Calculated properties

crystal & space group & case & experiment & theory & remark & magnetic moment [μ_B/atom] \\
\hline
TaCo & P4/nmm & - & - & BLYP & - & 0.24 \\
NiCo$_{6}$Ge$_{4}$ & No. 156 & - & - & r2SCAN & - & 0.64 \\
manganese metagermanate (MnGeO$_{3}$) & No. 155 & - & - & PBEsol & not the ground state & 0.99 \\
SmBaGe$_{2}$ & No. 63 & - & - & HSE06 & - & 1.52 \\
Co$_{6}$Ti$_{4}$ScMg & No. 139 & under 5 GPa & - & PBEsol & - & 0.13 \\
ScRuLa$_{2}$Se$_{6}$ & No. 225 & under 1 GPa & - & PBEsol & doubtful & 0.05 \\
MnCo4Pd & P3m1 & - & - & r2SCAN & - & 1.84 \\
L10 PtCo & - & - & net moment 1.2 μB/atom & PBEsol+SOC & - & 1.07 \\
CuRuCa$_{2}$O$_{6}$ & No. 146 & constrained to the Ca$_{2}$RuAgO$_{6}$ lattice & - & HLE16 & - & 0.10 \\
URuGa5 & P4/mmm & - & - & optB86b-vdW & not the ground state & 0.21 \\
VZr$_{2}$HfN$_{4}$ & No. 8 & uniaxial strain ∥ [100]: +1.5% & - & r2SCAN & - & 0.00 \\
CrNi2Al3 & P4/mmm & +2% biaxial strain in the (001) plane, other dimensions held & - & BEEF-vdW & not the ground state & 0.00 \\
Ni$_{2}$Pt$_{2}$Pd$_{3}$Mn$_{3}$ & No. 99 & - & - & TM & - & 1.34 \\
V$_{2}$Ba$_{3}$O$_{7}$ & No. 139 & spins antiparallel between neighbouring (100) planes & - & r2SCAN & - & 0.00 \\
Ti$_{2}$ZrCr$_{2}$CP$_{4}$ & No. 44 & - & - & PBEsol & - & 0.28 \\
MgEu$_{2}$H$_{6}$ & No. 164 & - & - & WC & - & 1.56 \\